Task: estimate the SevenNet-0 (machine-learned potential) result for TiCd2 [P63/mmc].
Answer: stiffness matrix element C11 99.44 GPa, stiffness matrix element C12 43.44 GPa, stiffness matrix element C13 52.33 GPa, stiffness matrix element C33 139.7 GPa and stiffness matrix element C44 -26.40 GPa

Task: estimate the PBEsol result for B2 ZrZn.
Answer: stiffness matrix element C44 76.53 GPa, Poisson's ratio (Voigt–Reuss–Hill average) 0.316, speed of sound (longitudinal, polycrystalline) 5.038 km/s, polycrystalline shear wave velocity 2.615 km/s and Debye temperature derived from elastic moduli 333.2 K

Task: estimate the PBE result for Si3C [R3m] (-3% uniaxial strain along [1-100]).
Answer: lattice constant a 3.325 Å, lattice parameter c 17.95 Å, mass density 2.757 g/cm3, average nearest-neighbor distance 2.018 Å, minimum first-shell distance around Si 1.915 Å and first-shell Si bond distance (max.) 2.352 Å

Task: estimate the r²SCAN+rVV10 result for CsLiCoF4 [P4/mmm] (at 1.5 GPa).
Answer: net magnetization 0.00 μB per atom

Task: estimate the PET-OMat-S+D3(BJ) (machine-learned potential) result for ordered Ba0.5Ca0.5ZrO3 [P4/mmm] (on the lattice of BaSrZr2O6).
Answer: modulus of rigidity (Hill average) 78.66 GPa, isotropic Young's modulus in the Voigt–Reuss–Hill (VRH) scheme 200.4 GPa, stiffness matrix element C11 296.9 GPa, stiffness matrix element C12 77.99 GPa, stiffness matrix element C13 70.83 GPa and stiffness matrix element C33 297.8 GPa

Task: estimate the vdW-DF-cx result for PbHgTe2 [R-3m] (at 2 GPa).
Answer: calculated electronic band gap 0.00 eV

Task: estimate the PBEsol result for ilmenite-type MnGeO3 [R-3] (at 20 GPa).
Answer: volume per atom 9.5 Å^3/atom
Experimentally, MnGeO3 (Pbca) at ambient pressure has a volume of 12.20 Å³/atom (diffraction).

Q: What does PET-OMat-S (machine-learned potential) give for InI [Pm-3m]?
A: The volume per atom is 38.0 Å^3/atom.
Experimentally, InI (Cmcm) has a volume of 37.20 Å³/atom (diffraction).

Task: estimate the PBE result for La4Fe3Sb8 [P-4m2].
Answer: max. atomic spin moment ms 2.740 Bohr magnetons

Task: estimate the rev-vdW-DF2 result for Ge2Ga2Te5 [R3m] (-0.75% biaxial strain in the (0001) plane).
Answer: lattice constant a 4.065 Å, lattice parameter c 51.20 Å, mass density 6.275 g/cm3, average nearest-neighbor distance 2.801 Å, minimum first-shell distance around Ge 2.786 Å and out-of-plane strain ε⊥ for the (0001) orientation 0.793 %

Task: estimate the PBE result for In3PSb2 [I-4m2].
Answer: wavenumber of the lowest-lying optical phonon at the Brillouin zone centre (negative if imaginary) 35.70 cm-1

Task: estimate the HSE06@PBE result for a 2D sheet of ordered GeS0.5Se0.5 (+1% biaxial strain in its plane).
Answer: calculated electronic band gap 2.21 eV

Task: estimate the r²SCAN result for Ba2SrVO5 [I4/mcm].
Answer: max. atomic spin moment ms 0.900 Bohr magnetons

Q: What does revPBE give for bismuth arsenide [P63/mmc] (remark: doubtful)?
A: The DOS within ~0.2 eV of EF is 0.310 states/eV per atom.

Q: What does SevenNet-l3i5 (machine-learned potential) give for ZrTaC [P3m1] (remark: doubtful: the cell is unstable against strain in DFT)?
A: The stiffness matrix element C44 is 57.30 GPa, the Poisson's ratio (Voigt–Reuss–Hill average) is 0.319, the speed of sound (longitudinal, polycrystalline) is 5.246 km/s, the polycrystalline shear wave velocity is 2.707 km/s and the Debye temperature derived from elastic moduli is 360.9 K.

Q: What does PBEsol give for PtPdTe4 [C2/m] (+0.8% biaxial strain in the (001) plane)?
A: The volume per atom is 24.3 Å^3/atom.

Q: What does vdW-DF-cx give for wolfram?
A: The bulk modulus K is 330 GPa.
In experiments on it, the bulk modulus is 311 GPa (293 K).

Task: estimate the AM05 result for Cu3In2AlO6 [C2/m].
Answer: calculated minimum vertical band gap 1.266 eV

Task: estimate the PBE result for ordered SrHf0.5Zr0.5O3 [I4/m] (-3% biaxial strain in the (110) plane).
Answer: lattice parameter c 8.121 Å, mass density 6.658 g/cm3, average nearest-neighbor distance 2.158 Å, minimum first-shell distance around Zr 2.034 Å, first-shell Zr bond distance (max.) 2.143 Å and out-of-plane strain ε⊥ for the (110) orientation 1.860 %

Q: What does PBEsol give for NiPtAl6 [P-6m2]?
A: The DOS within ~0.2 eV of EF is 0.490 states/eV per atom.

Task: estimate the PBEsol result for ordered YTa0.5Nb0.5O4 [C2].
Answer: reciprocal of the direction-averaged inverse hole effective mass 1.820 m_e

Task: estimate the PBEsol result for Mn2HgTe3 [I-4m2] (remark: not the ground state).
Answer: net magnetization 1.64 μB per atom

Q: What does PET-OMAD-S (machine-learned potential) give for Ba2Ti2Se3Te3 [P-6m2] (at 2 GPa)?
A: The volume per atom is 26.5 Å^3/atom.

Q: What does PBEsol give for BaPbHf2O6 [Amm2]?
A: The electron band mass is 0.96 m_e.

Q: What does LDA give for SnHfO4 [Cmmm]?
A: The calculated minimum vertical band gap is 2.470 eV.

Q: What does PBEsol give for HfNb3N4 [P-6m2]?
A: The volume per atom is 10.6 Å^3/atom.

Task: estimate the PET-OMat-S (machine-learned potential) result for Ti2CuAl [P4/mmm].
Answer: wavenumber of the lowest-lying optical phonon at the Brillouin zone centre (negative if imaginary) 159.7 cm-1

Task: estimate the PBE result for alpha-elemental tin (at 1.5 GPa).
Answer: volume per atom 35.8 Å^3/atom
In the lab, Sn (Fd-3m) at ambient pressure shows a volume of 34.19 Å³/atom (diffraction).

Task: estimate the optB86b-vdW result for MoSTe [R3m] (+2% uniaxial strain along [1-100]).
Answer: energy relative to the unstrained structure 3.876 meV per atom and axial stress under uniaxial loading (tensile positive) 2.976 GPa

Task: estimate the GFN1-xTB (tight binding) result for SnGeSi4 [P3m1] (-0.75% uniaxial strain along [1-100]) (remark: without LO-TO splitting).
Answer: ω_max(Γ) 432 cm-1

Q: What does GFN1-xTB (tight binding) give for Ga3Al3NAs5 [Pm] (+2.4% uniaxial strain along [001])?
A: The energy relative to the unstrained structure is 3.187 meV per atom and the axial stress under uniaxial loading (tensile positive) is 2.028 GPa.

Task: estimate the LDA result for cubic perovskite CsCaF3 [Pm-3m].
Answer: wavenumber of the lowest-lying optical phonon at the Brillouin zone centre (negative if imaginary) 97.14 cm-1, mean electronic dielectric constant ε∞ 2.486, polarization-averaged long-wavelength refractive index 1.577 and double refraction (ne − no) 0.000